Calculated properties

[r2SCAN meta-GGA] WN2 in Fd-3m, +4.5% uniaxial strain along [001] (remark: doubtful): directionally averaged hole effective mass (harmonic mean) = 0.223 m0
[DFT-LDA] ordered Hf0.5Zr0.5S2, 2D sheet, +2% in-plane biaxial strain: ionization potential = 6.62 eV
[WC] LiCaSn in P6_3/mmc (remark: doubtful): mean density of states in a window of roughly ±0.2 eV centred on EF = 0.578 states/eV per atom
[GLLB-SC] tetragonal ZrOS in P4/nmm, -1.2% biaxial strain in the (110) plane: computed Eg (direct) = 1.776 eV
[DFT (PBEsol)] Pr2CuO4 in I4/mmm, -1% uniaxial strain along [100]: magnetic moment per atom = 0.50 Bohr magnetons per atom
[PET-OMat-S (machine-learned potential)] Sc2AlGaN4 in P3m1, -2.4% [1-100] uniaxial strain: mean atomic volume = 12.8 Å³ per atom
[DFT (PBEsol)] PbSi5 in C2/m: cell length a = 17.54 Å, unit cell dimension b = 3.990 Å, unit cell dimension c = 8.002 Å, density = 4.235 g/cm3, ⟨dNN⟩ = 2.392 Å, β (conventional cell) = 103.2 deg
[r2SCAN meta-GGA] GaS, 2D sheet: ionization potential = 6.52 eV
[MACE-MPA-0 (machine-learned potential)] ScMn6Ge6 in P6/mmm: mean atomic volume = 14.2 Å³ per atom; vs experiment: volume 14.33 Å³/atom (diffraction)
[r2SCAN meta-GGA] ordered W0.25Mo0.75S2 in Pmm2: computed band gap = 1.02 eV
[SevenNet-0 (machine-learned potential)] KVOS in Pmm2 (remark: doubtful: it relaxed to a cell whose proportions differ from the given one's by over 8%): minimum optical phonon frequency ω_min at the Γ point (imaginary modes negative) = 96.85 cm^-1
[r2SCAN meta-GGA] TeMoO6 in Cmmm: mean atomic volume = 14.6 Å³ per atom